Calculated properties

r2SCAN+D3(BJ) run on CS2 [Pbcn] finished: harmonic average of the effective mass of holes over crystal directions = 1.210 m0
r2SCAN-L run on CH6N3O4Re [P-1], pressurized to 6 GPa finished: median ħω of optical transitions = 7.541 eV
rMS-RPBEl run on Pd3Cr [I4/mmm], ε_biax = -0.8% in the (001) plane finished: mean density of states in a window of roughly ±0.2 eV centred on E_F = 1.159 states/eV per atom, spin polarization near the Fermi level = 62.71 %, max. atomic spin moment m_s = 3.275 Bohr magnetons, E_strain = 1.046 meV atom⁻¹, avg. in-plane stress (+ = tension) = -1.323 GPa
CHGNet 0.3.0 (machine-learned potential) run on Ni2C [Pnnm] finished: atomic volume = 9.6 Å³/atom
MACE-MPA-0 (machine-learned potential) run on HfTa3Nb4 [Cmmm] finished: softest optical mode frequency at q = 0 (negative if unstable) = 73.14 cm⁻¹
DFT-HSE06 run on MoMg2O5 [Cmcm] finished: calculated smallest direct gap = 3.459 eV, median ħω of optical transitions = 6.689 eV
DFT-HSE06 run on Sn3Ti2Se7Te3 [P3m1] finished: mean density of states in a window of roughly ±0.4 eV centred on E_F = 0.208 states/eV per atom
PBEsol+D3(BJ) run on AuSr2SbO6 [C2/m] finished: harmonic average of the effective mass of holes over crystal directions = 3.298 m0
r2SCAN+D3(BJ) run on C4H5NO4Se [P-1], +0.8% [010] uniaxial strain (remark: doubtful: a label or description may not fit the structure that was computed) finished: E_strain = 0.011 meV atom⁻¹, σ (uniaxial, tension positive) = 0.033 GPa
DFT-PBEsol run on Ge2Te2Se [Cmc21] finished: mean density of states in a window of roughly ±0.2 eV centred on E_F = 0.440 states/eV per atom
DFT-r2SCAN run on Ti2ScB6 [P6/mmm], fixed ScV2B6 cell finished: mean density of states in a window of roughly ±0.4 eV centred on E_F = 0.177 states/eV per atom, Voigt–Reuss–Hill shear modulus = 294.5 GPa, Young's modulus E in the Hill approximation = 666.7 GPa, single-crystal elastic constant C11 = 739.8 GPa, single-crystal elastic constant C12 = 76.54 GPa, single-crystal elastic constant C13 = 138.7 GPa
r2SCAN+rVV10 run on ZnCN2 [R-3m], -2% [1-100] uniaxial strain finished: lattice constant a = 3.180 Å, c = 14.06 Å, ρ_calc = 4.206 g/cm3, mean nearest-neighbour (NN) spacing = 1.455 Å, min. N–1NN distance = 1.228 Å, maximum first-shell N–neighbour separation r_max = 1.228 Å
LDA+U run on Fe2Se3O12 [P2_1/c] (remark: not the ground state) finished: total magnetic moment per atom = 0.59 Bohr magnetons per atom
SevenNet-l3i5 (machine-learned potential) run on Rh4Sb4SeS3 [R3], ε_biax = +3% in the (0001) plane finished: atomic volume = 19.7 Å³/atom
rev-vdW-DF2+SOC run on SnVS2Se2 [P-3m1] finished: mean density of states in a window of roughly ±0.2 eV centred on E_F = 0.297 states/eV per atom, max. atomic spin moment m_s = 1.147 Bohr magnetons, maximum absolute local orbital moment = 0.012 Bohr magnetons
PET-MAD-S 1.6+D3(BJ) (machine-learned potential) run on PoSbBr [P3m1] finished: B_0 = 29 GPa
DFT-HSE06 run on TiHfO4 [P-42_1m], ε_biax = -0.5% in the (001) plane finished: calculated smallest direct gap = 4.037 eV
HSE06+D3(BJ) run on 1T-TiTe2 [P-3m1], +0.5% [11-20] uniaxial strain finished: calculated band gap = 0.00 eV; vs measured: unstrained TiTe2 (P-3m1): band gap 0 eV (metallic, no gap)
DFT-r2SCAN run on NbRh8 [I4/mmm] finished: ΔE_f = -0.24 eV per atom
DFT-PBEsol run on MnRbCl3 [P4/mbm], ferromagnetic alignment finished: lattice constant a = 7.054 Å, c = 4.988 Å, ρ_calc = 3.302 g/cm3, mean nearest-neighbour (NN) spacing = 2.696 Å; vs measured: MnRbCl3 (hexagonal, hexagonal BaTiO3 type, P63/mmc): density 3.1 g/cm³ (immersion)
DFT-r2SCAN run on Ti4RuFe3 [I4/mmm] (remark: doubtful: the average over energy may be far from the value at the Fermi level itself, and can even change the other way) finished: mean density of states in a window of roughly ±0.4 eV centred on E_F = 0.304 states/eV per atom
rVV10 run on C2H8ClNOGe [P-1], pressurized to 4.5 GPa finished: atomic volume = 8.7 Å³/atom
DFT-r2SCAN run on Au7Cr3 [C2/m] (remark: not the ground state) finished: total magnetic moment per atom = 1.30 Bohr magnetons per atom
DFT-r2SCAN run on Al2CuCo2IrMn2 [P-4m2], 67% unlike-species pairs, P-4m2 ordering (remark: doubtful: it includes the strain energy of another functional's geometry) finished: ΔE relative to the P-4m2 ordered structure (100% unlike pairs) = 3.691 meV atom⁻¹
DFT-r2SCAN run on SnAl2SrBa2O9 [P-3m1], ε_biax = +2.25% in the (0001) plane finished: calculated band gap = 0.00 eV
DFT-r2SCAN run on La4As2SbBi [P2/m] finished: mean density of states in a window of roughly ±0.2 eV centred on E_F = 0.076 states/eV per atom
PBEsol+D3(BJ) run on CdZnSe2 [P3m1], -3.6% biaxial strain in the (0001) plane (remark: without LO-TO splitting) finished: maximum zone-center phonon frequency (no LO-TO splitting) = 234 cm⁻¹
DFT-r2SCAN run on Pd2PtTe3Se3 [P3m1] finished: lattice constant a = 3.921 Å, c = 15.42 Å, ρ_calc = 8.312 g/cm3, mean nearest-neighbour (NN) spacing = 2.614 Å
mTASK run on GeTeF6 [R-3] finished: calculated band gap = 2.20 eV
rev-vdW-DF2 run on SnS2 [R-3m], ε_biax = +1% in the (10-10) plane finished: atomic volume = 23.4 Å³/atom
rVV10 run on C6H14N4O4S2 [P-1], at 2 GPa finished: calculated band gap = 2.19 eV
AM05 run on Ni2Al3 [I4/mmm], +2.4% uniaxial strain along [100], other dimensions held finished: mean density of states in a window of roughly ±0.2 eV centred on E_F = 0.273 states/eV per atom